formula  space group  case  theory  remark  calculated minimum direct energy gap [eV]  experiment
Ge2SiN4  Cc, monoclinic  under biaxial strain of -1.5% in the (100) plane  GGA-PBEsol  -  2.775  -
WMo3S8  Pmm2, orthorhombic  biaxially strained by +2.4% in the (010) plane, cell otherwise fixed  optB88-vdW  -  1.194  -
Hf3S4Se2  P-3m1, trigonal  under biaxial strain of +2% in the (0001) plane  HSE  -  1.861  -
InAlPAs  Pmm2  at 1 GPa  HSE06@PBE  -  1.678  -
RbKAl2F8  Cmmm  -  HSE06@PBE  -  9.523  -
In2GaAlS6  P-6m2  -  r²SCAN+D4  -  0.867  -
2H-gallium phosphide  -  -  PBE0@PBE  -  2.702  GaP (P63mc): band gap 2.19 eV (nanostructure, film, 10 K, photoluminescence excitation)
lead selenide  -  two-dimensional (2D) nanosheet  HSE06@PBE  -  1.585  -
cubic cesium lead fluoride  Pm-3m, cubic  under uniaxial strain of +1.5% in the [001] direction  r²SCAN  -  3.164  -
Ge5Si3  P3m1, trigonal  -  GGA-PBE  doubtful: the gap is so narrow that the bands may be crossed or inverted  0.103  -
TiSiC2  Cm  +0.8% biaxial strain in the (001) plane  HSEsol  -  1.649  -
hafnium oxysulfide  P-4m2, tetragonal  -  r²SCAN+rVV10  -  2.070  -
AlBAs2  P-4m2, tetragonal  -  GW (G0W0@PBE)  -  1.379  -
ZnSnO2  P4mm, tetragonal  -  PBE+D3(BJ)  -  1.793  -
Ga2AlSb3  Imm2, orthorhombic  -  PBEsol+D3(BJ)  -  0.154  -
MgB2SnO6  R-3  -  HSEsol  -  5.387  -